Calculations on a sheet of WSTe [Pmma] (3 layers) with DFT-LDA yield a calculated direct band gap of 1.112 eV.
With HSE06 hybrid DFT, we obtain for monoclinic ordered In$_{2}$S$_{1.5}$Se$_{1.5}$(1 0 0) surface [C2] (14.7 Å film) a calculated direct band gap of 1.174 eV.
With HSE06 hybrid DFT, we obtain for the (100) surface of BaMgS2 [Pnma] (14.3 Å film) a calculated direct band gap of 2.068 eV.
Calculations on the (100) surface of InAl2NP2 [I-4m2] (5.6 Å film) with GGA-PBEsol (remark: doubtful: the gap is so narrow that the bands may be crossed or inverted) yield a calculated direct band gap of 0.237 eV.
Calculations on hexagonal MgCuAs(10$\bar{1}$0) surface [P6$_{3}$mc] (10.6 Å film) with HSEsol (remark: doubtful: the gap is so narrow that the bands may be crossed or inverted) yield a calculated direct band gap of 0.368 eV.
Calculations on monoclinic KAuCdS$_{2}$(0 1 0) surface [P2/c] (10.7 Å film) with GGA-PBEsol yield a calculated direct band gap of 2.361 eV.
With HSE12, we obtain for BeGeN2 [I-42d] a calculated direct band gap of 4.939 eV. Experimentally, BeGeN2 (Pmc21) has a band gap of 4.9 eV (powder, diffuse reflectance).
Calculations on monoclinic YHOSe(1 0 0) surface [P2$_{1}$/m] (10.3 Å film) with HISS yield a calculated direct band gap of 4.014 eV.
Calculations on tetragonal ordered Ge$_{0.5}$Si$_{0.5}$O$_{2}$(0 0 1) surface [P$\bar{4}$2$_{1}$m] (5.6 Å film) with GGA-PBEsol yield a calculated direct band gap of 3.182 eV.
With N12-SX, we obtain for the (100) surface of Ba2SbSnP [P21/m] (14.7 Å film) a calculated direct band gap of 0.773 eV.
With HSE06 hybrid DFT, we obtain for GaAl4N5 [I-4] a calculated direct band gap of 4.945 eV.
Calculations on orthorhombic ordered Hf$_{0.5}$Ti$_{0.5}$Te$_{2}$(1 1 0) surface [Imma] (11.0 Å film) with HSE06 hybrid DFT yield a calculated direct band gap of 0.349 eV.
Calculations on monoclinic In$_{2}$GaP$_{2}$As [Cm] with HSE06 hybrid DFT yield a calculated direct band gap of 1.181 eV and a reciprocal of the direction-averaged inverse hole effective mass of 0.172 m₀.
Calculations on AgAsS [Pnma] with HSE06 hybrid DFT yield a calculated direct band gap of 0.707 eV.
With r2SCAN meta-GGA, we obtain for orthorhombic YSO [Cmce] a calculated direct band gap of 2.408 eV.
Calculations on orthorhombic ordered Sn$_{0.5}$Ge$_{0.25}$Si$_{0.25}$(0 1 0) surface [Ama2] (12.1 Å film, hydrogen-capped) with HISS yield a calculated direct band gap of 0.900 eV.